Crystal, Space group, System, measured, Theory, Remark, Result
Ba2NiPtO6, No. 147, -, -, r2SCAN+U, -, ΔHf -1.84 eV per atom
yttrium orthoaluminate, No. 206, -, -, r2SCAN, -, calculated band gap 5.01 eV
clathrate-I germanium, -, -, "Ge (Fd-3m): cohesive energy = 376.6 kJ/mol (atomisation enthalpy); Ge (α, Fd-3m): density = 5.32 g/cm³", r2SCAN, -, ρ 4.68 g/cm3; energy relative to competing phases 54 meV per atom; E_coh 3.83 eV per atom
BaSb2Te4, No. 12, (101) facet, -, r2SCAN+rVV10, -, γ_surf 0.31 J m-2
Sc2CoGa, Fm-3m, (110) surface, -, RPBE, "on (110), C next to Sc, H to Co and Sc", DFT-RPBE CH4 dissociation barrier starting from the gas-phase molecule 0.68 eV; transition-state energy ETS for dissociative adsorption of CH4 with the RPBE functional 0.68 eV
Cu3SbTe4, I-42m, -, -, r2SCAN+rVV10, -, shear modulus 21 GPa; modulus of elasticity in tension 56 GPa
SrRh2P4, No. 139, -, -, r2SCAN, -, ΔHf -0.86 eV per atom
KAcN2H2, No. 8, -, -, r2SCAN, -, mean atomic volume 15.9 Å3/atom
MgCuGaSn3As6, No. 156, -, -, r2SCAN+rVV10, -, ρ 5.95 g/cm3; E_coh 3.23 eV per atom; electronic DOS g(EF) 0.315 per eV per atom
V6CN, No. 6, -, -, r2SCAN, -, mean atomic volume 11.4 Å3/atom
CrGa4, No. 229, "(110) facet, nonmagnetic calculation", -, r2SCAN, -, vacuum work function 3.91 eV
magnesium niobate, No. 147, -, "MgNb2O6 (Pbcn): optical gap = 4.2 eV (single crystal, 15 K, optical absorption edge)", HSE06, -, calculated Eg (direct) 5.16 eV
HgCrO4, Pmn21, -, -, HSE06, -, calculated band gap 3.46 eV
rock salt magnesia, -, -, "density = 3.6 g/cm³ (periclase, cubic), cohesive energy = 5.2 eV per atom (from formation heats)", r2SCAN, -, ρ 3.60 g/cm3; energy relative to competing phases -1570 meV per atom; E_coh 5.25 eV per atom
CsHf4Ti2Si10Te2, No. 25, -, -, r2SCAN+rVV10, -, magnetic moment 0.00 μB/atom
Mg2Sn3Se8, No. 13, -, -, r2SCAN+rVV10, -, magnetic moment 0.00 μB/atom
Na2Mo7N12, No. 8, -, -, r2SCAN, -, ΔHf -0.41 eV per atom
Ga5O7(OH), No. 186, -, -, HSE06, -, calculated band gap 4.36 eV
Ca14Ti13H2O39, No. 6, nonmagnetic calculation, -, r2SCAN+U, -, calculated band gap 2.61 eV
barite-type barium chromate, -, "(001) facet, nonmagnetic calculation", -, r2SCAN+U, -, γ_surf 0.37 J m-2
Lu6Hf3N10, No. 36, -, -, r2SCAN, -, ρ 11.75 g/cm3; energy relative to competing phases 11 meV per atom; E_coh 6.88 eV per atom
CdZn3S4, No. 215, -, -, r2SCAN+rVV10, -, ρ 4.39 g/cm3; energy relative to competing phases 17 meV per atom; E_coh 3.23 eV per atom
CaLaCu4, No. 191, -, -, r2SCAN, -, bulk modulus K 62 GPa
CaCu4Au3O12, Im-3, -, -, r2SCAN, -, magnetic moment 0.03 μB/atom
VAl14, No. 136, (100) facet, -, r2SCAN, -, γ_surf 0.93 J m-2
rock-salt PbSe, Fm-3m, -, "density = 8.15 g/cm³ (300 K), cohesive energy = 523 kJ/mol (heats of formation)", r2SCAN+rVV10, -, ρ 8.21 g/cm3; energy relative to competing phases -358 meV per atom; E_coh 3.57 eV per atom
In2N, No. 186, -, -, r2SCAN+rVV10, -, ρ 7.95 g/cm3; energy relative to competing phases 264 meV per atom; E_coh 3.20 eV per atom; electronic DOS g(EF) 0.20 per eV per atom
Ba5Ta4O15, P-3m1, "ion: Cu, by: interstitial, directions: 1", -, "r2SCAN (on a learned potential's structures, which DFT didn't relax again where its forces were small, with any size correction from that potential's own relaxations)", -, diffusion barrier of interstitial copper along the most favourable path 1.70 eV
MgAlO(BO3), Pmc21, -, -, HSE06, -, calculated band gap 5.74 eV
HfCo3B2, No. 191, -, -, r2SCAN, -, ρ 10.40 g/cm3; energy relative to competing phases 47 meV per atom; E_coh 5.98 eV per atom; electronic DOS g(EF) 0.33 per eV per atom
jadeite (NaAlSi2O6), No. 15, -, shear modulus = 84 GPa (clinopyroxene), r2SCAN, -, shear modulus 88 GPa; modulus of elasticity in tension 219 GPa
Se2S7, No. 144, -, -, r2SCAN+rVV10, -, magnetic moment 0.00 μB/atom